First-principles data

PBEsol+SOC gives PrNiSi in P4/nmm an electronic density of states near the Fermi level (within about 0.2 eV) of 2.462 states/eV per atom, a largest atomic spin magnetic moment of 1.923 μ_B and a maximum absolute site-resolved orbital moment m_orb of 1.464 μ_B.
revTPSS predicts that Fe3Co2Ni in P-3m1 (remark: doubtful: it includes the strain energy of another functional's geometry) has an E_form of -0.01 eV per atom.
r2SCAN meta-GGA predicts that Ga4Al3PAs6 in R3m has a density of 4.442 g/cm3, an average nearest-neighbor distance of 2.434 Å, a lattice constant a of 3.989 Å, a unit-cell parameter c of 68.39 Å and a Ga-site bond length averaged over the 4 nearest neighbours of 2.445 Å.
GGA-PBEsol gives Sc5Si4 in C2/m a mean atomic volume of 18.3 Å³ per atom.
HISS gives delafossite CuInO2 in R-3m (+4.5% shear strain between [1-100] and [11-20]) an electron effective mass m* of 0.48 m_e.
HSE06 hybrid DFT gives Mg6S5Se in C2/m a computed VBM–CBM gap of 3.54 eV.
r2SCAN meta-GGA predicts that Zr5Mo2 in I4/mmm (using the Nb5Mo2 cell parameters) has an average nearest-neighbor distance of 2.791 Å and a d_avg (Zr site to first-shell neighbours) of 2.942 Å.
WC gives Zr5Ta in P-62m (using the Ti5Ta cell parameters) an electronic density of states near the Fermi level (within about 0.2 eV) of 1.168 states/eV per atom.
HSE06 hybrid DFT gives Bi3RuFe2O9 in P-3m1 a computed VBM–CBM gap of 0.00 eV.
r2SCAN meta-GGA predicts that CaBe2Ge2-type YIr2Si2 (+2.4% uniaxial deformation along [001], cell otherwise fixed) has an electronic density of states near the Fermi level (within about 0.2 eV) of 0.496 states/eV per atom, a strain energy of 7.875 meV atom⁻¹ and a uniaxial stress (tension positive) of 6.357 GPa.
GGA-PBEsol predicts that weberite-type Gd3NbO7 in C2221 (under +4.5% shear between [010] and [100]) has a largest atomic spin magnetic moment of 6.779 μ_B, a strain energy of 5.814 meV atom⁻¹ and a shear stress of 3.034 GPa.
MACE-MPA-0 (machine-learned potential) predicts that MnFeCo3Ni3 in Cccm (+2% biaxial (001) strain at constant perpendicular cell length) has a strain energy of 10.54 meV atom⁻¹ and a half-trace of the in-plane stress tensor (compression negative) of 7.139 GPa.
PET-OMat-S (machine-learned potential) predicts that CsRbCaFeH6 in P3m1 has a mean atomic volume of 19.2 Å³ per atom.
GGA-PBEsol gives ordered Ba0.5Sr0.5Mg2.5Cd2.5 in Pmmm an E_form of -0.22 eV per atom.
r2SCAN meta-GGA predicts that YN2 in Fm-3m has a mean atomic volume of 13.9 Å³ per atom.
GGA-PBEsol gives ordered Nb0.5Ta0.5Ir3 in P-6m2 an E_form of -0.66 eV per atom.
r2SCAN meta-GGA predicts that Cs2LuInI6 in P4/mmm has a mean atomic volume of 49.3 Å³ per atom.
DFT-LDA gives C20H16 in P-1 a computed VBM–CBM gap of 2.82 eV.
GGA-PBEsol gives Cs2PbCrCl6 in Fm-3m (non-spin-polarized) a mean atomic volume of 27.8 Å³ per atom.
Experimentally, FeSi2 (orthorhombic β, Cmce) has a band gap of 0.85 eV (298 K, direct). r2SCAN meta-GGA predicts that FeSi2 in P6/mmm has a computed VBM–CBM gap of 0.00 eV.
rSCAN predicts that ZrPtS4 in P2/m has an electron effective mass m* of 0.45 m_e.
HSE06 hybrid DFT gives SrCoGaO6 in P-31c a net magnetic moment μ of 0.44 Bohr magnetons per atom.
TASK predicts that Mn5Sn6 in Immm (remark: not the ground state) has a net magnetic moment μ of 1.72 Bohr magnetons per atom.
PET-OMAD-S (machine-learned potential) gives PdAuIn in I4mm an elastic constant C11 of 128.3 GPa, an elastic constant C12 of 132.3 GPa, an elastic constant C13 of 132.7 GPa, an elastic constant C33 of 180.6 GPa and an elastic constant C44 of 32.78 GPa.
MS2 gives Ge3Si4C3 in R3m an electronic density of states near the Fermi level (within about 0.2 eV) of 0.185 states/eV per atom.
HSE06 hybrid DFT predicts that ordered Mg0.5Hg0.5Te in Pmn21 (uniaxially strained by -0.75% along [010]) has an electron effective mass m* of 0.11 m_e.
HSE06 hybrid DFT predicts that Na2InBiI6 in R3 (+1% biaxial (0001) strain at constant perpendicular cell length) (remark: doubtful: the k-points may have missed a band edge, or a crossing of bands) has an electron effective mass m* of 0.79 m_e.
GGA-PBEsol predicts that AlPd3 in Pm-3m (using the CrPd3 cell parameters) has an average nearest-neighbor distance of 2.719 Å and an Al-site bond length averaged over the 12 nearest neighbours of 2.719 Å.
Experimentally, TiMnO3 (R3c) at ambient pressure has an ordered moment of 3.9 μB (for Mn, 2 K, neutron diffraction). GGA-PBEsol predicts that TiMnO3 in R3c (at 5 GPa) has a largest atomic spin magnetic moment of 4.008 μ_B.
r2SCAN-L predicts that FeIr2Al4 in I4/mmm (using the FeCo2Al4 cell parameters) has an electronic density of states near the Fermi level (within about 0.2 eV) of 0.235 states/eV per atom and a largest atomic spin magnetic moment of 0.003 μ_B.
GGA-PBEsol gives IrCo5 in C2/m a mean atomic volume of 11.1 Å³ per atom.
vdW-DF2 predicts that Tl2NbO3F in I4mm has an E_form of -2.37 eV per atom.